AgGaSSe, two-dimensional (2D) nanosheet by DFT-PBE -> density of states within about 0.2 eV of the Fermi level 0.741 states/eV per atom, mean in-plane Young's modulus of the sheet 22.89 N/m
Pd₃Fe (Pm3̄m), with the lattice vectors of Ni₃Fe by DFT-PBE -> density of states within about 0.2 eV of the Fermi level 0.966 states/eV per atom, mean Fermi velocity 3.284 10⁵ m/s, spin polarisation near the Fermi level -48.20 %, largest spin moment on one atom 2.804 μB [experiment: unstrained Pd3Fe (Cu3Au type, Pm-3m): ordered moment 2.86 μB (for Fe)]
MgH₄ZnO₄ (P2/m), +2.4% biaxial strain parallel to (100) by GW (G0W0@PBE) -> computed smallest direct gap 5.539 eV
MgZnO2 (C2) by r2SCAN+D3(BJ) -> computed smallest direct gap 2.443 eV [experiment: MgZnO2 (alloy, P63mc): band gap 4.5 eV (film)]
MnFeNi₂ (Pmmm) by DFT-PBEsol -> longest distance from Mn to its first shell of neighbours 2.500 Å
AgBiO₂ (P4mm) by DFT (LDA) -> volume 14.4 Å³ per atom
Zr₃PtS₈ (R3̄m) by DFT-PBE -> bulk modulus 38 GPa
Ni4GeSi3 (R3) by SevenNet-l3i5 (machine-learned potential) -> bulk modulus 164 GPa
V₂WMoSe₈ (P6̄m2) by rev-vdW-DF2 -> density 6.907 g/cm³, mean distance to the nearest neighbour 2.517 Å, lattice constant a 3.311 Å, lattice constant c 25.66 Å, mean distance from the Se site to its 3 nearest neighbours 2.517 Å
Bi₃SbTe₆ (R3m), +1% biaxial strain parallel to (001) by GFN1-xTB (tight binding) -> volume 30.5 Å³ per atom
Sn7Ge2Si7 (P3m1) by GFN1-xTB (tight binding) -> bulk modulus 54 GPa
hcp Cu by DFT-PBE -> lowest optical phonon at the zone centre (negative if imaginary) 104.7 cm⁻¹
ScMo2Cr (P2/m), +2% biaxial strain in the (100) plane, other dimensions held by DFT-PBE -> density of states within about 0.2 eV of the Fermi level 1.099 states/eV per atom, mean Fermi velocity 3.402 10⁵ m/s, energy relative to the unstrained cell 15.11 meV/atom, mean in-plane stress, positive in tension 7.182 GPa
ordered Ti₀.₅Zr₀.₅C (P4/mmm), with the lattice vectors of TiTaC₂ by DFT-PBE -> mean distance to the nearest neighbour 2.201 Å, mean distance from the Zr site to its 6 nearest neighbours 2.207 Å
WPtTe₄ (P2/m) by rSCAN -> density of states within about 0.2 eV of the Fermi level 0.537 states/eV per atom
AgTl (P4/mmm), with the lattice vectors of AgCd by PET-OMat-S (machine-learned potential) (remark: doubtful: it relaxed to a cell whose proportions differ from the given one's by over 8%) -> bulk modulus 106 GPa
ordered WS₀.₂₅Se₁.₇₅ (Pm), +2.4% [010]/[001] shear strain by PBE+D3(BJ) -> hole mass (harmonic mean over directions) 0.812 m_e, energy relative to the unstrained cell 0.796 meV/atom, shear stress 0.536 GPa
ZrNi (P6̄m2), pressure: 7.5 GPa by DFT-PBEsol -> volume 16.5 Å³ per atom [experiment: ZrNi (Cmcm) at ambient pressure: volume 16.65 Å³/atom (diffraction)]
TaPO₅ (C2/c), -3.6% biaxial strain parallel to (100) by HSE06@PBE -> computed smallest direct gap 5.684 eV
GeSb2Te4 (I-4m2) by DFT-PBEsol -> density 6.392 g/cm³, mean distance to the nearest neighbour 2.966 Å, lattice constant a 6.015 Å, lattice constant c 11.87 Å, mean distance from the Te site to its first shell of neighbours 3.003 Å [experiment: GeSb2Te4 (stable, layered, R-3m): density 6.467 g/cm³ (calculated from lattice parameters)]
Ga₂AlN₃ (Immm), +0.5% [001] uniaxial strain by DFT-PBEsol -> mean electron mass 0.29 electron masses
Mg₅Zn₂O₇ (C2/m) by r2SCAN+D4 -> hole mass (harmonic mean over directions) 2.091 m_e
Cs₂InScH₆ (Fm3̄m) by DFT-PBEsol -> volume 18.4 Å³ per atom
PbNb₂O₆ (R3), -0.5% biaxial strain parallel to (0001) by DFT-PBE -> computed band gap 2.80 eV
ordered In₀.₅Al₀.₅Sb (P4̄m2), +2.4% [001] uniaxial strain by PBE0 -> computed smallest direct gap 1.833 eV
ordered Hg₀.₂₅Zn₀.₇₅S (P3m1) by MACE-MPA-0 (machine-learned potential) -> energy of formation -0.62 eV per atom
K₆TiCrO₇ (Pc) by DFT (r2SCAN) -> largest spin moment on one atom 1.820 μB
PtTe (R3̄m), +2% [11̄00] uniaxial strain by PBE+D3(BJ) -> lattice constant c 19.50 Å, density 11.96 g/cm³, mean distance to the nearest neighbour 2.609 Å, shortest distance from Te to its first shell of neighbours 2.609 Å, longest distance from Te to its first shell of neighbours 2.611 Å, mean transverse strain -0.812 % [experiment: unstrained PtTe (R-3m): a = 3.953, c = 19.794 Å (single crystal, 200 K, single-crystal X-ray diffraction)]
VNbSi2 (R-3m) by PET-OMat-S (machine-learned potential) -> elastic constant C44 95.31 GPa, Poisson's ratio (Hill average) 0.355, longitudinal speed of sound in a polycrystal 6.439 km/s, transverse speed of sound in a polycrystal 3.049 km/s, elastic Debye temperature 406.5 K
Zn₂Ge₂Se₃Te₃ (Cm) by PBE+D3(BJ) -> energy of formation -0.12 eV per atom
Ag₅CuSn₂ (Pmm2), -1.5% [100] uniaxial strain by DFT-PBEsol -> longest distance from Cu to its first shell of neighbours 2.994 Å, mean transverse strain 0.553 %
K₂TiMoO₆ (P4/mmm), pressure: 5 GPa by DFT-PBE -> volume 12.0 Å³ per atom